First-principles data

MACE-MPA-0 (machine-learned potential) gives tetragonal BaFe2SnO6 [P4/mmm] a GH of 36.77 GPa, a Young's modulus (Voigt–Reuss–Hill average) of 102.0 GPa, a C11 of 169.3 GPa, a C12 of 155.9 GPa, a C13 of 113.5 GPa and a C33 of 253.6 GPa.

r²SCAN predicts that cubic TiV4Mo [F-43m] has a GH of 29.39 GPa, a Young's modulus (Voigt–Reuss–Hill average) of 83.90 GPa, a C11 of 236.5 GPa, a C12 of 170.7 GPa, a C44 of 27.26 GPa and an isotropic Poisson ratio (VRH) of 0.427.

SevenNet-l3i5 (machine-learned potential) gives hexagonal CaMnPH [P63mc] (remark: not the ground state) a GH of 32.33 GPa, a Young's modulus (Voigt–Reuss–Hill average) of 76.59 GPa, a C11 of 82.75 GPa, a C12 of 25.30 GPa, a C13 of 15.64 GPa and a C33 of 85.71 GPa.

GGA-PBEsol gives rock-salt SnS [Fm-3m] a GH of 31.27 GPa, a Young's modulus (Voigt–Reuss–Hill average) of 79.95 GPa, a C11 of 151.6 GPa, a C12 of 14.36 GPa, a C44 of 17.32 GPa and an isotropic Poisson ratio (VRH) of 0.278. Measurements on SnS (Pnma) find a shear modulus of 23.11 GPa (polycrystal, 97% dense, ultrasonic speeds), a Young's modulus of 39.6 GPa (ultrasonic pulse echo) and a Poisson's ratio of 0.37 (ultrasonic pulse echo).

MACE-MPA-0 (machine-learned potential) predicts that orthorhombic Lu3Si7 [Cmmm] has a GH of 46.91 GPa, a Young's modulus (Voigt–Reuss–Hill average) of 123.6 GPa, an isotropic Poisson ratio (VRH) of 0.318, a polycrystalline longitudinal sound velocity of 5.091 km/s, a vt (polycrystal) of 2.633 km/s and an elastic-constant Debye temperature TD of 336.7 K.

MACE-MPA-0 (machine-learned potential) predicts that Zr3N4 [Pnma] has a GH of 79.82 GPa, a Young's modulus (Voigt–Reuss–Hill average) of 209.2 GPa, an isotropic Poisson ratio (VRH) of 0.310, a polycrystalline longitudinal sound velocity of 6.862 km/s, a vt (polycrystal) of 3.597 km/s and an elastic-constant Debye temperature TD of 513.7 K. In experiments on Zr3N4 (Pnma), the Young's modulus is 171.5 GPa (film, mean of five paired hardness and modulus readings).

MACE-MPA-0 (machine-learned potential) predicts that tetragonal SrCoZnGa2 [P4/mmm] has a GH of 38.72 GPa, a Young's modulus (Voigt–Reuss–Hill average) of 97.62 GPa, a C11 of 183.2 GPa, a C12 of 11.72 GPa, a C13 of 13.57 GPa and a C33 of 168.0 GPa.

PET-OMat-S (machine-learned potential) predicts that CaAg2GeS3Se [P21] has a GH of 13.60 GPa, a Young's modulus (Voigt–Reuss–Hill average) of 35.86 GPa, an isotropic Poisson ratio (VRH) of 0.318, a polycrystalline longitudinal sound velocity of 3.466 km/s, a vt (polycrystal) of 1.789 km/s and an elastic-constant Debye temperature TD of 205.1 K.